Calculated properties

DFT-HSE06 predicts that Sn5CuNi4Ti4Sc [R3m, rhombohedral] has a calculated least direct gap of 1.11 eV, a density of 7.12 g/cm³ and an energy above competing phases of 19 meV/atom.
DFT-r2SCAN predicts that B1 ZnO has a bulk modulus of 193 GPa. As measured, ZnO (Fm-3m) has a bulk modulus of 202.5 GPa (powder, 300 K, high-pressure X-ray diffraction).
r2SCAN with independent particles and G0W0's gap, at 589 nm gives Hf3O3N2 [R-3m] a birefringence at 589 nm, if that lies below the direct gap of 0.072 and a refractive index at 589 nm, if that lies below the direct gap of 2.48.
DFT-r2SCAN predicts that Be2Cu (103) [I4/mmm, tetragonal] has a surface energy of 2.13 J/m2.
DFT-r2SCAN gives GaMn2Ge2N5 [C222, orthorhombic] a volume of 11.6 Å³/atom.
r2SCAN+rVV10 gives Au8ZnHg3O16 [C2, monoclinic] a volume of 12.7 Å³/atom.
r2SCAN with independent particles and HSE06's gap gives Ga2Se3 [Cmc21, orthorhombic] a spread of the onset of absorption between polarisations of 0.96 eV, an electronic permittivity by independent particles of 7.50, a limiting solar efficiency of a film 500 nm thick of 23.8 % and an absorption coefficient at 589 nm of 1.84 per μm. In the lab, Ga2Se3 (phase not stated) shows an electronic permittivity of 8.9.
r2SCANh gives Ga4Au3NaS8 [Pbam, orthorhombic] a formation energy of -0.71 eV/atom.
PBEsol+U predicts that HoCrO3 [Pnma] has a static dielectric constant of 16.3.
r2SCAN+rVV10 predicts that Be3Ni2Co [P-3m1, trigonal] has a magnetic moment of 0.00 μB/atom.
PBEsol, with HSE06's band energies gives LiAsO3 [R3c, rhombohedral] (carriers: electrons) an electron mobility from full matrix elements, along the best axis of 120 cm²/(V s), an electron mobility in the basal plane, where the crystal is tetragonal, trigonal or hexagonal of 84 cm²/(V s), an electron mobility along c of 120 cm²/(V s), a weighted electron mobility, the mobility times the density-of-states mass to the power 3/2 of 47 cm²/(V s), a momentum relaxation time of electrons of 34 fs and a size of the Seebeck coefficient with 10¹⁸ electrons per cm³, by that model of 380 μV/K.
DFT-r2SCAN predicts that Cd4Ag3Nb7Ti2 [P4/mmm, tetragonal] has a formation energy of -0.04 eV/atom.